Computed values

Compound	Symmetry	System	Method	Volume [Å³/atom]	experiment
Er3CuSiS7	P6_3	-	r2SCAN+rVV10	19	-
Sc5GaS4	I4/m	-	r2SCAN	18	-
Zr3GeN2	P6_3/mmc	-	r2SCAN	15	-
K4CrO4	P-1	-	r2SCAN	18	-
Sc7CrHf16N16	Fmmm	-	r2SCAN	14	-
ilmenite CdTiO3	R-3	-	r2SCAN+rVV10	12	volume 11.85 Å³/atom (diffraction)
MnPd3Ge2	P-62m	-	r2SCAN	15	-
Mo4FeB3	I4/mcm	-	r2SCAN	11	-
InSb7(PO4)8	P1	no spin	rev-vdW-DF2	14	-
Pb15Tm8MgSb8O48	P1	-	r2SCANh	14	-
ScMg2Ni	I4/mmm	-	r2SCAN	19	-
ScZrN	P-6m2	-	r2SCAN	16	-
Zr3SnO8	P-43m	-	r2SCAN	11	-
Sc4BiS2	P6_3/mmc	-	r2SCAN+rVV10	21	-
Mg3In	R-3m	-	r2SCAN	22	-
SrZn4	Cmcm	no spin	r2SCAN	20	-
YSc2S4	C2/m	-	r2SCAN	22	-
Be16GeSi15As32	I-4	-	r2SCANh	19	-
Y8AlB32	Imm2	nonmagnetic calculation	r2SCAN	10	-
CaB2C4	Amm2	-	r2SCAN+rVV10	11	-
Ir4Zn3Si	I4/mmm	-	r2SCAN	13	-
CuHg8Cd3Te12	P1	-	r2SCAN+rVV10	34	-
Hf2Ru12P7	P-6	-	r2SCAN	14	-
W2NiB2	Immm	-	r2SCAN	10	-